Calculated properties

Al2N5Sc3 in #71 | MACE-MPA-0 (machine-learned potential) | average volume per atom 10.4 Å³/atom
Mg3Cd5Zn2S6Se4 in P1 | PET-OMat-S (machine-learned potential) | G_H 19.24 GPa | isotropic Young's modulus in the Voigt–Reuss–Hill (VRH) scheme 51.29 GPa | highest Γ-point phonon frequency of the simulation cell 330.0 cm⁻¹ | mixing energy relative to Cd4ZnS3Se2 and Mg4ZnS3Se2 in the Imm2 structure -1.956 meV/atom | Voigt-Reuss-Hill Poisson ratio ν_VRH 0.333 | polycrystalline longitudinal elastic wave velocity v_l 4.288 km/s
GaIn4Sb5 in #8 | PET-MAD-S 1.6 (machine-learned potential) | average volume per atom 33.7 Å³/atom
Al4CoNiPt2 in #38, neutral V_Co, biaxially strained by +1.5% in the (001) plane (ordered-cell indices), supercell of 32 atoms | DFT-PBEsol | mean density of states in a window of roughly ±0.4 eV centred on E_F 0.451 states/eV per atom | spin polarization near E_F -1.53 % | net spin magnetization integrated over the cell 0.698 Bohr magnetons | maximum atom-resolved spin moment 0.382 Bohr magnetons
SSeSn in #10, freestanding sheet, 2-layer | optB88-vdW | electron affinity (EA) 5.59 eV
MoSe4W in #51, freestanding sheet, 2-layer | DFT (LDA) | calculated band gap 1.08 eV [experiment: Mo0.5W0.5Se2 (monolayer, P63/mmc): optical gap 1.65 eV (monolayer, 12 K, photoluminescence)]
Mg6SeTe5 in #8 | DFT-PBEsol | ρ_calc 3.721 g/cc | mean NN distance 2.717 Å | unit cell dimension a 23.40 Å | lattice constant b 4.508 Å | lattice constant c 7.301 Å | cell angle beta (conventional cell) 90.04 degrees
MoO8V2 in #8 | B3LYP | calculated band gap 2.49 eV
lithium fluoride (LiF), (110) face, slab thickness = 7.2 Å | DFT-r2SCAN | mean NN distance 1.917 Å | z_max − z_min of the slab's atomic positions 5.565 Å | shortest interatomic distance 1.877 Å
GePt2Si in #11, As_Ge, 12.5% As-doped | DFT-PBE | mean density of states in a window of roughly ±0.4 eV centred on E_F 0.304 states/eV per atom
Si3Sn5 in #215 | DFT (LDA) | ΔE_f 0.13 eV per atom
Mo2SSe3 in #187, Cl_S, on 1 of 6 sublattice sites | DFT (LDA) (remark: doubtful) | net spin magnetization integrated over the cell 0.000 Bohr magnetons | maximum atom-resolved spin moment 0.000 Bohr magnetons
N5Sc4Y in #87, (001) face, slab thickness = 4.6 Å | DFT-r2SCAN | mean NN distance 2.150 Å | z_max − z_min of the slab's atomic positions 2.624 Å | shortest interatomic distance 2.115 Å
AsLi2NbO6 in #146, W_Nb, on 1 of 4 sublattice sites | DFT-r2SCAN | maximum atom-resolved spin moment 0.562 Bohr magnetons
AgHf2LaO6 in #31, neutral V_Ag, 40-atom simulation cell | DFT-PBE | average outward relaxation of the first-neighbor shell around the defect 0.076 Å | displacement d_max of the most displaced host atom 0.127 Å
MgO2Sn in #11, Sb_Sn, on 1 of 8 sublattice sites | WC (remark: doubtful: the moment doesn't fit the electron count, so bands are partly filled on this k-mesh) | net spin magnetization integrated over the cell 0.554 Bohr magnetons | maximum atom-resolved spin moment 0.103 Bohr magnetons